DFT results

formula  space group  system  functional  remark  calculated bandgap energy [eV]  experimental value
ordered Si$_{0.5}$Ge$_{0.5}$  P2$_1$, no. 4  -3% axial strain along [100] at fixed cross-section  GFN1-xTB (tight binding)  -  0.6  Si0.5Ge0.5 (alloy, amorphous): optical gap 1.43 eV (film, hydrogenated a-Si,Ge:H, about 50 at.% Ge, magnetron sputtered, Tauc plot)
NaIBr$_2$  C2/m, no. 12  -  HSE06  -  2.4  -
Cu$_3$Ga$_3$SiSe$_8$  P$\bar{4}$, no. 81  -  evGW@r²SCAN  -  1.8  -
InAl$_5$As$_4$Sb$_2$  P3m1, no. 156  -  HSE06  -  0.3  -
ordered In$_{0.25}$Ga$_{0.75}$P  R3m, no. 160  using the InGa$_3$As$_4$ cell parameters  HSE06  -  1.2  -
MnCo$_5$As  P4/mmm, no. 123  -  PBEsol  doubtful  0.0  -
Sr$_2$Pd$_2$Au$_2$Si$_3$Ge  C2, no. 5  -  r²SCAN  -  0.0  -
Ba$_4$PoTe$_3$  Pm$\bar{3}$m, no. 221  +1.6% (001) biaxial strain  r²SCAN  -  2.0  -
TaPt$_4$  I4/m, no. 87  -  HSEsol+SOC  -  0.0  -
wakefieldite (YVO$_4$)  -  -  LDA  -  2.7  band gap 3.78 eV (optical absorption)
Ta$_2$PtPd  Cmmm, no. 65  +1.5% (001) biaxial strain  optB88-vdW  -  0.0  -
RbPbSbBr$_2$Cl$_4$  C2, no. 5  -  HSE06  -  3.6  -
Ta$_2$CuAgAl$_2$  C2/m, no. 12  -  HSE06  -  0.0  -
Mg$_2$Zr$_3$In$_3$  C222, no. 21  -  HSE06  -  0.0  -
cubic Cs2NaAlF6  Fm-3m  -  PBEsol  -  7.0  -
CsAuCdSe$_2$  Cmme, no. 67  +1.5% (001) biaxial strain  HSE06  -  2.7  -
CdY$_2$Ag  P4/mmm, no. 123  -1.2% (001) biaxial strain  optB86b-vdW  -  0.0  -
Pb$_3$Cl$_3$IBr$_2$  R3, no. 146  -  HSE06  -  3.4  -
ordered Zr$_{0.5}$Ti$_{0.5}$S$_2$  P2/m, no. 10  -  rVV10  -  0.2  -
Ti$_4$CoCu$_3$  P4mm, no. 99  -  r²SCAN-L  -  0.0  -
RbK4CuSb2  R-3m  -  DD-PBE0  -  1.6  -
Cs$_3$PS$_3$  R3m, no. 160  +1.5% axial strain along [1$\bar{1}$00] at fixed cross-section  LDA  -  2.2  -
MgAuZn$_2$  P4/mmm, no. 123  -  HSE06  -  0.0  -
ordered GaAs$_{0.5}$Sb$_{0.5}$  Cm, no. 8  under uniaxial strain of +3% in the [100] direction  HSE06  -  0.5  unstrained GaAs0.5Sb0.5 (alloy, F-43m): band gap 0.81 eV
LaCo3B2  P6/mmm  -  HSE06  -  0.0  -
Be$_2$Zn$_2$TeSe$_3$  Pm, no. 6  -  HSE06  -  2.3  -
Cs$_2$Sn$_2$Br$_4$ClI  Amm2, no. 38  -  PBEsol  -  0.5  -
MoCrN  P4/nmm, no. 129  using the NbCrN cell parameters  HSE06  -  0.0  -
TaRhAuMn  I$\bar{4}$m2, no. 119  -  optB88-vdW  -  0.0  -
ScPb$_2$NbO$_6$  Amm2, no. 38  -  HSE06  -  3.9  ScPb2NbO6 (alloy, Pm-3m): band gap 3.2 eV (optical absorption edge)
Mg$_2$ScTaO$_6$  R3, no. 146  (0001) biaxial strain, ε$_∥$ = +1.5%, ε$_⊥$ = 0  HSEsol  -  6.0  -
Ti$_2$VSi$_3$  Amm2, no. 38  P = 8 GPa  HISS  -  0.0  -